PBEsol predicts that Co2 Hf1 Si2 (space group I4/mmm, no. 139) has an incompressibility of 207 GPa.

PBEsol gives ScInN2 (space group P4/mmm) (at 12 GPa) (remark: without LO-TO splitting) an ω_max(Γ) of 555 cm⁻¹.

PBE predicts that antifluorite lithium selenide (-1.6% [001] uniaxial strain) has an average volume per atom of 18.0 A^3/atom. Experimentally, unstrained Li2Se (Fm-3m) has a volume of 18.05 Å³/atom (diffraction).

PBEsol gives TiNbC (space group R3m) a density of electronic states g(E) within roughly 0.2 eV on either side of the Fermi level of 0.732 states/eV per atom, a ⟨v_F⟩ of 3.335 10⁵ m/s, a VRH shear modulus G of 32.56 GPa, a polycrystalline Young's modulus (Hill) of 92.23 GPa, a C11 of 329.9 GPa and a C12 of 134.8 GPa.

r2SCAN gives Bi1 In1 Mg1 (space group P4/nmm, no. 129) an average volume per atom of 28.7 A^3/atom.

PBEsol predicts that hcp Li (space group P63/mmc) has an average volume per atom of 20.1 A^3/atom. Measurements on it find a volume of 21.34 Å³/atom (78 K, diffraction).

r2SCAN predicts that Al4 Ta1 W1 (space group P4/mmm, no. 123) (remark: doubtful: the cell is unstable against strain in DFT) has a C11 of 115.0 GPa, a C12 of 212.6 GPa, a C13 of 120.2 GPa, a C33 of 217.6 GPa and a C44 of 138.8 GPa.

PBEsol gives tetragonal silicon disulfide (space group I-42d, no. 122) (under biaxial strain of -4.5% in the (001) plane) a calculated band gap of 2.62 eV.

r2SCAN gives CaGe2 (calcium digermanide) (space group I4/mmm, no. 139) a density of electronic states g(E) within roughly 0.2 eV on either side of the Fermi level of 0.447 states/eV per atom and a ⟨v_F⟩ of 5.898 10⁵ m/s.

GW (G₀W₀@PBE) predicts that AlSb (space group F-43m) has a calculated minimum direct energy gap of 2.338 eV. Experiment gives it a smallest direct gap of 2.3 eV (300 K).

GW (G₀W₀@PBE) predicts that BeTe (space group F-43m) has a calculated band gap of 2.69 eV. When BeTe (F-43m) is measured, the band gap is 2.7 eV (zincblende).

PBEsol gives tetragonal lead titanate (under biaxial strain of +2.4% in the (001) plane) (remark: doubtful) a ⟨σ_∥⟩ (tension positive) of 4.126 GPa.

optB88-vdW predicts that rock-salt strontium sulfide (space group Fm-3m, no. 225) has an electron band mass of 0.45 m₀.

PBEsol gives C1 N2 V1 Zr2 (space group P3m1, no. 156) (constrained to the HfZr2CN2 lattice) a density of electronic states g(E) within roughly 0.2 eV on either side of the Fermi level of 0.468 states/eV per atom, a polarization-averaged intraband plasma energy of 4.078 eV, a free-carrier plasma energy in the ab plane of 4.370 eV, a free-carrier plasma energy in the c direction of 3.420 eV, a ⟨ρλ⟩ (orientational average) of 12.13 10⁻¹⁶ Ω m² and a ρ_0λ within the basal plane of 10.29 10⁻¹⁶ Ω m².

r²SCAN+D3(BJ) gives B1 Ga1 P1 Sb1 (space group P3m1, no. 156) (-4.5% [0001] uniaxial strain) a calculated band gap of 0.64 eV.

r²SCAN+SOC predicts that TaP (space group P63/mmc) has an average volume per atom of 15.9 A^3/atom.

r2SCAN predicts that Al (aluminum) (space group I4/mmm, no. 139) has a cell length a of 2.807 Å, a unit cell dimension c of 4.037 Å, a theoretical density of 2.818 g cm⁻³, a ⟨d_NN⟩ of 2.807 Å and an avg. distance from Al to its 12 NNs of 2.823 Å. In the lab, Al (Fm-3m) shows a density of 2.69 g/cm³ (298 K, pure).

PET-MAD-S 1.6 (machine-learned potential) predicts that CdAs2 (space group I4122) (at 0.5 GPa) has an average volume per atom of 25.3 A^3/atom.

HSE06@PBE predicts that C2 K2 Pd1 (space group P-3m1, no. 164) (+1.5% [0001] uniaxial strain) has a calculated minimum direct energy gap of 2.454 eV. Experimentally, unstrained C2 K2 Pd1 (P-3m1) has a smallest direct gap of 2.55 eV (powder, diffuse reflectance).

r2SCAN gives Ti (space group Fm-3m) (+1.6% biaxial strain in the (111) plane, other dimensions held) a calculated band gap of 0.00 eV. Experimentally, unstrained Ti (P63/mmc) has a band gap of 0 eV (a metal, no gap).

PBEsol predicts that LiPd2Si (space group Fm-3m) has an incompressibility of 159 GPa.

HSE06@PBE gives ferroelectric lithium niobate (at a pressure of 16 GPa) a calculated band gap of 5.63 eV. Experiment gives LiNbO3 (R3c) at ambient pressure an optical gap of 3.8 eV (optical absorption).

PBEsol gives Cu (space group Fm-3m) (-1.6% biaxial strain in the (001) plane) a ρ(300 K) of 1.6 μΩ·cm. Measurements on unstrained Cu (fcc, Fm-3m) find a resistivity of 1.7 μΩ cm (bulk).

PET-OMat-S (machine-learned potential) predicts that rock-salt BaS (space group Fm-3m) has an average volume per atom of 33.7 A^3/atom. As measured, it has a volume of 32.58 Å³/atom (diffraction).

LDA predicts that Co2 Si2 Zr1 (space group Fmmm, no. 69) has a density of electronic states g(E) within roughly 0.4 eV on either side of the Fermi level of 0.546 states/eV per atom.

Stillinger-Weber (force field) predicts that Cd2 Hg1 S1 Se2 (space group I-4m2, no. 119) has an average volume per atom of 26.9 A^3/atom.

GW (G₀W₀@PBE) predicts that Föppl-structure lithium peroxide (under biaxial strain of +3% in the (11-20) plane) has a calculated band gap of 5.10 eV. In experiments on unstrained LiO (P63/mmc), the optical gap is 3.0 eV (powder, 295 K, UV/Vis diffuse reflectance).

PBEsol gives AlB2-type niobium diboride a cell length a of 3.096 Å, a unit cell dimension c of 3.287 Å, a theoretical density of 6.972 g cm⁻³, a ⟨d_NN⟩ of 2.001 Å and an avg. distance from Nb to its 12 NNs of 2.428 Å. Measurements on it find a = 3.089, c = 3.3 Å (ε, AlB2 type) and a density of 6.97 g/cm³ (hexagonal).

SevenNet-0 (machine-learned potential) predicts that ordered Ga0.5Al0.5N (space group P3m1, no. 156) (under biaxial strain of -1% in the (11-20) plane) has an average volume per atom of 11.0 A^3/atom.

PET-OMAD-S (machine-learned potential) gives Li1 Pd2 Sn1 (space group Fm-3m, no. 225) (remark: without LO-TO splitting) an ω_max(Γ) of 358 cm⁻¹.

PBEsol predicts that NiAs-type IrSn (under biaxial strain of +0.8% in the (0001) plane) has a ρ(300 K) of 9.6 μΩ·cm.

PBEsol gives ordered PbTe0.5S0.5 (space group P4/mmm, no. 123) a VRH shear modulus G of 28.57 GPa, a polycrystalline Young's modulus (Hill) of 72.38 GPa, a Poisson's ratio (Voigt–Reuss–Hill average) of 0.267, a longitudinal sound velocity v_l (polycrystalline) of 3.346 km s⁻¹, a speed of sound (shear waves, polycrystal) of 1.888 km s⁻¹ and a Debye temperature from elastic wave velocities of 201.8 K.